Calculated properties

| Formula | Symmetry | Case | measured | Method | Remark | Result |
|---|---|---|---|---|---|---|
| Ba3Sc2Bi4 | C2/m | - | - | N12 | - | calculated maximum gap around the Fermi energy 0.248 eV; calculated energy separation between the highest filled and lowest empty states 0.248 eV |
| monoclinic BiBO3 | #14 | - | - | HSE06 | - | calculated maximum gap around the Fermi energy 4.420 eV; calculated energy separation between the highest filled and lowest empty states 4.420 eV |
| orthorhombic TaVO5 | #62 | Hf_V, on 1 of 4 sublattice sites | - | HSE06 | doubtful: a hybrid seldom loses a moment, so this one has probably kept a false state from its start | calculated maximum gap around the Fermi energy 2.262 eV; calculated energy separation between the highest filled and lowest empty states 0.000 eV; net spin magnetisation per cell 0.000 Bohr magnetons; largest on-site spin moment 0.222 Bohr magnetons |
| Sr4NiO6 | R-3c | - | - | LDA+U | - | calculated maximum gap around the Fermi energy 1.932 eV; calculated energy separation between the highest filled and lowest empty states 1.430 eV |
| Cd2Zn3S5 | C2 | Al substituting for Zn (site 2 of 2), 1 in 9 | - | HSE06 | - | calculated maximum gap around the Fermi energy 2.629 eV; calculated energy separation between the highest filled and lowest empty states 0.000 eV |
| tetragonal ZnAl2GeN4 | #121 | Bi_Zn, on 1 of 5 sublattice sites | - | HSE06 | - | calculated maximum gap around the Fermi energy 2.109 eV; calculated energy separation between the highest filled and lowest empty states 0.000 eV |
| perovskite CdSnO3 | - | Bi_Sn, on 1 of 8 sublattice sites | undoped CdSnO3 (Pnma): optical gap 3.0 eV (at an unstated temperature) | PBEsol | - | calculated maximum gap around the Fermi energy 0.935 eV; calculated energy separation between the highest filled and lowest empty states 0.000 eV |
| monoclinic YScNb2O8 | #5 | Cl_O (site 4 of 4), on 1 of 16 sublattice sites | - | SOGGA11 | - | calculated maximum gap around the Fermi energy 2.965 eV; calculated energy separation between the highest filled and lowest empty states 0.186 eV |
| triclinic InGaAl4Sb6 | #1 | - | - | TPSS | - | calculated maximum gap around the Fermi energy 0.654 eV; calculated energy separation between the highest filled and lowest empty states 0.654 eV |
| rock-salt ZnO | Fm-3m | V substituting for Zn, 6.25% V | undoped ZnO (P63mc): band gap 3.2 eV (bulk) | PBEsol | doubtful: the moment doesn't fit the electron count, so bands are partly filled on this k-mesh | calculated maximum gap around the Fermi energy 0.973 eV; calculated energy separation between the highest filled and lowest empty states 0.000 eV |
| trigonal S | #145 | Co_S (site 2 of 2), on 1 of 27 sublattice sites | undoped S (Fddd): band gap 2.65 eV (direct) | HSE06+D3(BJ) | - | calculated maximum gap around the Fermi energy 1.895 eV; calculated energy separation between the highest filled and lowest empty states 1.895 eV; net spin magnetisation per cell 3 Bohr magnetons; largest on-site spin moment 2.471 Bohr magnetons |
| orthorhombic Be3ZnS2Se2 | #35 | Cl_S, on 1 of 8 sublattice sites | - | HSE06 | - | calculated maximum gap around the Fermi energy 3.353 eV; calculated energy separation between the highest filled and lowest empty states 0.000 eV |
| triclinic Fe3Al2Si3 | #2 | - | band gap 0.18 eV (polycrystal, Arrhenius plot of resistivity) | r2SCAN+rVV10 | - | calculated maximum gap around the Fermi energy 0.415 eV; calculated energy separation between the highest filled and lowest empty states 0.415 eV |
| Ag2ZnSnS2Te2 | Fmm2 | - | - | HSE06 | - | calculated maximum gap around the Fermi energy 0.276 eV; calculated energy separation between the highest filled and lowest empty states 0.276 eV |
| orthorhombic Sc6AlN7 | #71 | Hf_Sc (site 2 of 3), with 16.7% hafnium | - | r2SCAN | - | calculated maximum gap around the Fermi energy 0.393 eV; calculated energy separation between the highest filled and lowest empty states 0.000 eV |
| AlPS2Se2 | P222 | neutral Al vacancy (next to 4 S), 24-atom cell | - | rVV10 | doubtful | calculated maximum gap around the Fermi energy 0.561 eV |
| RbKMgCl4 | I4mm | Sb substituting for Mg, 1 in 5 | - | DD-RSH-CAM | doubtful | calculated maximum gap around the Fermi energy 4.027 eV |
| monoclinic HfS3 | #11 | C_S (site 2 of 3), on 1 of 24 sublattice sites | undoped HfS3 (ZrSe3 type, P21/m): optical gap 2.8 eV (optical absorption) | r2SCAN | - | calculated maximum gap around the Fermi energy 1.034 eV; calculated energy separation between the highest filled and lowest empty states 1.034 eV |
| cubic HfCrRuAl | #216 | neutral V_Ru, 32 atoms per supercell | - | CAM-B3LYP | - | calculated maximum gap around the Fermi energy 2.902 eV; calculated energy separation between the highest filled and lowest empty states 2.902 eV; net spin magnetisation per cell 26 Bohr magnetons; largest on-site spin moment 3.625 Bohr magnetons |
| Ruddlesden-Popper SrGd2Al2O7 | - | neutral V_O (site 1 of 3), 48 atoms per supercell | - | HISS | - | calculated maximum gap around the Fermi energy 4.966 eV; calculated energy separation between the highest filled and lowest empty states 0.296 eV; net spin magnetisation per cell 56 Bohr magnetons; largest on-site spin moment 6.927 Bohr magnetons |
| monoclinic CaMgAsO4F | #15 | - | - | M05-2X | - | calculated maximum gap around the Fermi energy 9.858 eV; calculated energy separation between the highest filled and lowest empty states 9.858 eV |
| NbOBrI2 | C2/m | - | - | CAM-B3LYP | - | calculated maximum gap around the Fermi energy 3.943 eV; calculated energy separation between the highest filled and lowest empty states 3.943 eV |
| orthorhombic Ta2O5 | #59 | Si_O (site 1 of 3), with 5% silicon | undoped Ta2O5 (phase not stated): band gap 4.2 eV (300 K) | HSE06 | - | calculated maximum gap around the Fermi energy 1.588 eV; calculated energy separation between the highest filled and lowest empty states 0.967 eV |
| monoclinic Ge2S3Se | #8 | As_Se, on 1 of 6 sublattice sites | - | HISS | - | calculated maximum gap around the Fermi energy 2.425 eV; calculated energy separation between the highest filled and lowest empty states 2.425 eV; net spin magnetisation per cell 1 Bohr magnetons; largest on-site spin moment 0.470 Bohr magnetons |
| K2NaInAs2 | C2/c | Ge substituting for As, 1 in 8 | - | DD-RSH-CAM | - | calculated maximum gap around the Fermi energy 0.920 eV; calculated energy separation between the highest filled and lowest empty states 0.920 eV; net spin magnetisation per cell 1 Bohr magnetons; largest on-site spin moment 0.353 Bohr magnetons |
| chalcopyrite ZnSnAs2 | - | Na_Zn, on 1 of 8 sublattice sites | undoped ZnSnAs2 (I-42d): band gap 0.7 eV | HISS | - | calculated maximum gap around the Fermi energy 0.650 eV; calculated energy separation between the highest filled and lowest empty states 0.000 eV; largest on-site spin moment 0.121 Bohr magnetons |
| chalcopyrite MgGeP2 | - | Pd_Mg, on 1 of 8 sublattice sites | undoped MgGeP2 (sphalerite, F-43m): band gap 2.0 eV | HSE06 | - | calculated maximum gap around the Fermi energy 0.725 eV; calculated energy separation between the highest filled and lowest empty states 0.696 eV |
| orthorhombic Ag3TaSe2Te2 | #35 | S_Te, on 1 of 8 sublattice sites | - | LC-ωPBE | - | calculated maximum gap around the Fermi energy 6.505 eV; calculated energy separation between the highest filled and lowest empty states 6.505 eV |
| hexagonal Bi2Ge3O9 | #176 | Sc_Bi, on 1 of 4 sublattice sites | - | M06-2X | - | calculated maximum gap around the Fermi energy 7.496 eV; calculated energy separation between the highest filled and lowest empty states 7.496 eV |
| orthorhombic Zr3TiO8 | #42 | - | - | PBEsol | doubtful: it relaxed to a cell whose proportions differ from the given one's by over 8% | calculated maximum gap around the Fermi energy 3.384 eV; calculated energy separation between the highest filled and lowest empty states 3.384 eV |
| SiBiTe3 | - | sheet | - | mTASK | - | calculated maximum gap around the Fermi energy 2.303 eV; calculated energy separation between the highest filled and lowest empty states 2.303 eV |
| orthorhombic Ga3Al2B3P8 | #16 | - | - | HISS+SOC | - | calculated maximum gap around the Fermi energy 1.907 eV; calculated energy separation between the highest filled and lowest empty states 1.907 eV |